Computed values

PtNi5Fe4 (Amm2) by PET-OMat-S (machine-learned potential) => bulk elastic modulus 175 GPa
Mn2ZnC (R-3m) by PET-OMat-S (machine-learned potential) => volume per atom 11 Å3/atom
TlNbOBr4 (C2), -0.8% biaxial strain in the (010) plane by r2SCAN+rVV10 => conduction-band effective mass 0.93 m_e
Al3Ru4Mo (P4/mmm) by DFT-r2SCAN => D(E) averaged from about 0.2 eV below to about 0.2 eV above EF 0.358 states/eV per atom, Voigt–Reuss–Hill shear modulus 125.3 GPa, Young's modulus E in the Hill approximation 321.1 GPa, elastic stiffness coefficient c11 415.9 GPa, elastic stiffness coefficient c12 161.4 GPa, elastic stiffness coefficient c13 154.9 GPa
FrNa2LiCu2P2 (C2/m), at 1 GPa by DFT-PBEsol => optical transition energy (median) 2.763 eV
Ni2Ba3O5 (Immm) by CHGNet 0.3.0 (machine-learned potential) => lowest Γ-point phonon frequency excluding acoustic modes (imaginary reported as negative) -150.5 cm-1
cubic VPbO3 by DFT-r2SCAN => calculated density 8.742 g/cc, mean nearest-neighbour (NN) spacing 2.098 Å, lattice parameter a 3.874 Å, average nearest-neighbor distance at the 12-coordinate Pb site 2.739 Å
Hf3B2 (P4/mbm) by LAK (remark: doubtful: it includes the strain energy of another functional's geometry) => ΔHf -0.4 eV atom⁻¹
ordered Hf2Zr0.5Ti0.5N2O3 (Cm) by DFT-HSE06 => computed band-gap energy 3.4 eV
MnPt5 (P4/mmm) by PET-OMat-S (machine-learned potential) (remark: not the ground state) => volume per atom 15 Å3/atom
Pt4Co3Mo (I4/mmm) by WC (remark: doubtful: it includes the strain energy of another functional's geometry) => ΔHf -0.1 eV atom⁻¹
Ru2LaAsP (I4mm) by DFT-PBEsol (remark: without LO-TO splitting) => maximum zone-center phonon frequency (no LO-TO splitting) 356 cm-1
famatinite Cu3SbS4 (I-42m), -1.6% strain applied along the [110] axis by PET-MAD-S 1.6 (machine-learned potential) => volume per atom 19 Å3/atom [measured: unstrained Cu3SbS4 (I-42m): volume 19.49 Å³/atom (diffraction)]
Pd3MnHf4 (P4/mmm) by AM05 => ΔHf -0.5 eV atom⁻¹
Pd3PtGe2 (P-6m2), fixed PtNi3Ge2 cell by DFT-r2SCAN => D(E) averaged from about 0.2 eV below to about 0.2 eV above EF 0.356 states/eV per atom
PtPdFeMg (Pmma), Pmma chemical order, 75% hetero-pairs by PET-OMat-S (machine-learned potential) => bulk elastic modulus 140 GPa
B4NAsSb2 (Amm2) by DFT-r2SCAN => calculated density 5.612 g/cc, mean nearest-neighbour (NN) spacing 1.911 Å, lattice parameter a 3.425 Å, unit-cell edge length b 6.733 Å, c 9.642 Å, average nearest-neighbor distance at the 4-coordinate N site 1.825 Å
MoSeTe (Pm) by revTPSS (remark: doubtful: it includes the strain energy of another functional's geometry) => ΔHf -0.4 eV atom⁻¹
GeSe (P63/mmc), at 0.5 GPa by DFT-PBEsol => D(E) averaged from about 0.2 eV below to about 0.2 eV above EF 0.170 states/eV per atom, mean Fermi velocity ⟨vF⟩ 6.943 10⁵ m/s
WGe2 (Pnma) by DFT-r2SCAN => lattice parameter a 6.379 Å, unit-cell edge length b 3.467 Å, c 8.539 Å, calculated density 11.57 g/cc, mean nearest-neighbour (NN) spacing 2.590 Å [measured: a = 6.399, b = 3.445, c = 8.544 Å (ICSD cell quoted in a database entry, on the paper's own axes); WGe2 (MoSi2 type, I4/mmm): density 12.1 g/cm³ (X-ray density, Ge-rich limit of homogeneity range, X-ray powder diffraction)]
In2BiS4 (Imma) by DFT-HSE06 => computed band-gap energy 0.0 eV
BiNiO3 (R3c), +2% uniaxial strain along [0001], other dimensions held by PET-OMAD-S (machine-learned potential) => strain energy 2.271 meV/atom, uniaxial stress (+ tensile, − compressive) 3.398 GPa
SnZnY (P63/mmc), biaxial ε∥ = +1%, (0001) plane by r2SCAN+D3(BJ) => D(E) averaged from about 0.2 eV below to about 0.2 eV above EF 0.429 states/eV per atom, half-trace of the in-plane stress tensor (compression negative) 1.320 GPa
BaSiO3 (P212121), +2.4% biaxial strain in the (001) plane, other dimensions held by DFT-PBEsol => optical absorption threshold at 10 per micron 5.831 eV, reflectivity R(λ = 589 nm) 8.181 %, n(589 nm) 1.801, 589 nm extinction coefficient 0.000, n(193 nm) 2.335, 193 nm extinction coefficient 0.443 [measured: unstrained BaSiO3 (P212121): refractive index 1.67]